1. tetragonal WS3 (tungsten trisulphide) [P4/nmm, No. 129]: PET-OMAD-S (machine-learned potential) volume 28.4 Å³/atom
2. galena (PbS) [Fm-3m]: GGA-PBEsol volume 25.6 Å³/atom; vs experiment: volume 26.15 Å³/atom (diffraction)
3. tetragonal Ir3RhSc6Sn2 [I4mm, No. 107]: SevenNet-0 (machine-learned potential) volume 19.0 Å³/atom
4. hexagonal C2GaSnZr4 [P-6m2, No. 187]: GGA-PBEsol volume 17.1 Å³/atom
5. monoclinic IrO4Rb4 [C2/m, No. 12]: HSE volume 21.9 Å³/atom
6. monoclinic Cd3S4Se2Zn3 [Cm, No. 8]: PET-OMat-S (machine-learned potential) volume 24.1 Å³/atom
7. stibnite Sb2S3 [Pnma]: rev-vdW-DF2 volume 24.2 Å³/atom; vs experiment: volume 24.30 Å³/atom (diffraction)
8. BaPt2As [Fddd]: OFR2 volume 27.3 Å³/atom
9. hexagonal MoNi5 [P-62m, No. 189]: r²SCAN+rVV10 volume 11.1 Å³/atom
10. monoclinic As2B8Bi3P2Sb [Pm, No. 6]: GGA-PBEsol volume 16.0 Å³/atom
11. tetragonal Ni8Ti [I4/mmm, No. 139]: SevenNet-0 (machine-learned potential) volume 11.0 Å³/atom
12. monoclinic C3IrNP2Sr3 [Pm, No. 6]: r²SCAN volume 21.7 Å³/atom
13. hexagonal RuSiTi [P-62m, No. 189]: r²SCAN volume 14.2 Å³/atom; vs experiment: RuSiTi (Ima2): volume 14.16 Å³/atom (diffraction)
14. monoclinic AsBa2GeN [P21/m, No. 11]: HSE volume 26.8 Å³/atom
15. orthorhombic CdSe4TeZn4 [Imm2, No. 44]: Stillinger-Weber (force field) volume 24.8 Å³/atom
16. hexagonal WGe2 (tungsten digermanide) [P6222, No. 180]: SCAN volume 14.8 Å³/atom
17. trigonal Ga2Pd2ScY [P-3m1, No. 164]: PET-OMat-S (machine-learned potential) volume 18.9 Å³/atom
18. rhombohedral HfKTe2 [R3m, No. 160]: BEEF-vdW volume 32.1 Å³/atom
19. orthorhombic CsCuSe [Cmcm, No. 63]: PET-MAD-S 1.6 (machine-learned potential) volume 36.8 Å³/atom
20. monoclinic FO2STl [P21/m, No. 11]: HSE volume 20.4 Å³/atom
21. orthorhombic Ge2Ir3Mn3SiZr3 [Imm2, No. 44]: SevenNet-l3i5 (machine-learned potential) (remark: doubtful: it relaxed to a cell whose proportions differ from the given one's by over 8%) volume 15.0 Å³/atom
22. monoclinic AgAu4In [C2, No. 5]: SevenNet-l3i5 (machine-learned potential) volume 18.8 Å³/atom
23. trigonal Al2C2Hf3Nb [P3m1, No. 156]: r²SCAN volume 16.0 Å³/atom
24. tetragonal Ag4O5Te [I4/m, No. 87]: r²SCAN volume 13.7 Å³/atom
25. PbSnSSe [P21/m]: GGA-PBEsol volume 25.9 Å³/atom
26. triclinic Pb2Si2Y3 [P-1, No. 2]: r²SCAN volume 24.8 Å³/atom
27. tetragonal AlInPd4Pt2 [I4/mmm, No. 139]: r²SCAN+D3(BJ) volume 15.1 Å³/atom
28. rhombohedral AgFr3K2P2 [R-3m, No. 166]: GGA-PBEsol volume 35.0 Å³/atom
29. YCo4Sn6 [I-42m]: r²SCAN volume 18.8 Å³/atom
30. Ba2IrO6 [Fm-3m]: r²SCAN volume 15.2 Å³/atom
31. VAl5 [P6322]: GGA-PBEsol volume 15.0 Å³/atom
32. HfZr3Ir4Sb4 [P-42m]: PET-OMat-S (machine-learned potential) volume 21.9 Å³/atom